Simulation summary

According to LDA, MgGe₂SnTe₅ in No. 156 (-1% axial strain in the [0001] direction) has a computed electronic band gap of 0.00 eV.
According to HSE, B3 aluminum phosphide (+1.5% axial strain in the [001] direction) has a computed electronic band gap of 2.26 eV. Measurements on unstrained AlP (cubic, F-43m) find a band gap of 2.42 eV.
According to PBE0@PBE, Zn3S2Se in Imm2 (-1% biaxial strain in the (010) plane) has a computed electronic band gap of 3.66 eV.
At the r²SCAN level, SnWSe₄ in No. 10 (pressure: 3 GPa) shows a computed electronic band gap of 0.00 eV.
At the HSEsol level, spinel tin nitride in No. 227 shows a computed electronic band gap of 1.58 eV. Measurements on Sn3N4 (Fd-3m) find a band gap of 1.6 eV (powder, soft X-ray absorption and emission spectroscopy).
According to rev-vdW-DF2, body-centered tetragonal indium has a computed electronic band gap of 0.00 eV. As measured, it has a band gap of 0 eV (a metal, no gap).
At the r2SCAN+rVV10 level, Nb₂WMoSe₈ in No. 44 shows a computed electronic band gap of 0.00 eV.
According to GGA-PBE, Li3Cu3NAs in Pmmm has a computed electronic band gap of 0.24 eV.
According to GGA-PBE, ordered Ga₀.₂₅Al₀.₇₅As in No. 8 (shear strain of +1.5% between the [001] and [010] directions) has a computed electronic band gap of 1.06 eV. Experiment gives unstrained Ga0.25Al0.75As (alloy, F-43m) a band gap of 2.0 eV (300 K, indirect, Schottky barrier photoresponse).
According to r2SCAN+D3(BJ), NaSn₂As₂ in No. 166 (+0.5% equibiaxial strain in (0001)) has a computed electronic band gap of 0.00 eV. Experiment gives unstrained NaSn2As2 (R-3m) a band gap of 0 eV (a metal, no gap).
At the GW (G₀W₀@PBE) level, In₂AlPAs₂ in No. 44 (shear strain of +4.5% between the [010] and [001] directions) shows a computed electronic band gap of 1.14 eV.
According to LDA, CaZnO2 in P3m1 (-4.5% biaxial strain in the (11-20) plane, other dimensions held) has a computed electronic band gap of 1.71 eV.
At the GW (G₀W₀@PBE) level, ordered Sn₀.₂₅Si₀.₇₅C in No. 156 (+3% equibiaxial strain in (0001)) shows a computed electronic band gap of 1.94 eV.
At the PBEsol+U level, BaSrTi2O6 in P4/mmm (at 1.5 GPa) shows a computed electronic band gap of 2.12 eV. Experiment gives Ba0.5Sr0.5TiO3 (alloy, Pm-3m) an optical gap of 3.05 eV (film, spin-coated at 5500 rpm on Si, annealed at 850 C, Tauc plot from reflectance).
At the GGA-PBEsol level, a 2D sheet of Sc₂Se₂Te shows a computed electronic band gap of 0.93 eV.
According to PBE0@PBE, MgCdZn2S4 in P3m1 (+3% uniaxial strain along [0001]) has a computed electronic band gap of 3.33 eV.
According to GGA-PBEsol, Ag3Cu3SnSb in Pmm2 (+2% biaxial strain in the (001) plane, other dimensions held) has a computed electronic band gap of 0.00 eV.
At the GW (G₀W₀@PBE) level, Sn₃S₅Se in No. 156 (-2.25% equibiaxial strain in (0001)) shows a computed electronic band gap of 1.27 eV.
According to r2SCAN+D3(BJ), Cd₂SnZnO₄ in No. 6 (-2.4% equibiaxial strain in (001)) has a computed electronic band gap of 0.50 eV.
At the HSE03 level, BaCaZr₂O₆ in No. 123 shows a computed electronic band gap of 4.56 eV.
According to r²SCAN, Rh₃PtNi₂Al₆ in No. 99 has a computed electronic band gap of 0.00 eV.
According to HSE, rutile GeO2 in P42/mnm has a computed electronic band gap of 3.09 eV. Measurements on it find a band gap of 4.68 eV (rutile).
At the GGA-PBE level, Y₂O₃ (yttrium oxide) in No. 167 shows a computed electronic band gap of 4.50 eV. As measured, Y2O3 (cubic, Ia-3) has a band gap of 5.6 eV.
According to LDA, CoNiSi₄ in No. 12 (-4.5% equibiaxial strain in (010)) has a computed electronic band gap of 0.00 eV.
According to mBJ, CoAlO₃ in No. 148 has a computed electronic band gap of 3.88 eV.
At the rSCAN level, NiPt in No. 44 shows a computed electronic band gap of 0.00 eV. Measurements on Pt0.5Ni0.5 (alloy, disordered fcc, Fm-3m) find a band gap of 0 eV (a metal, no gap).
At the GGA-PBE level, CoPt₂PdSi₄ in No. 6 (+2% equibiaxial strain in (100)) shows a computed electronic band gap of 0.00 eV.
According to AM05, AuPb₄ in No. 68 (starting from the Ccca structure) has a computed electronic band gap of 0.00 eV.
At the GGA-PBEsol level, Pb2HfSnO6 in Fm-3m shows a computed electronic band gap of 2.54 eV.
At the GW (G₀W₀@PBE) level, YInAlN₃ in No. 156 (-3% equibiaxial strain in (0001)) shows a computed electronic band gap of 2.03 eV.
At the r2SCAN+rVV10 level, Mg₂HgZnO₄ in No. 123 shows a computed electronic band gap of 0.00 eV.
According to PBE0, Sc2AlGaSiO8 in Cm (+2% biaxial strain in the (010) plane) has a computed electronic band gap of 5.97 eV.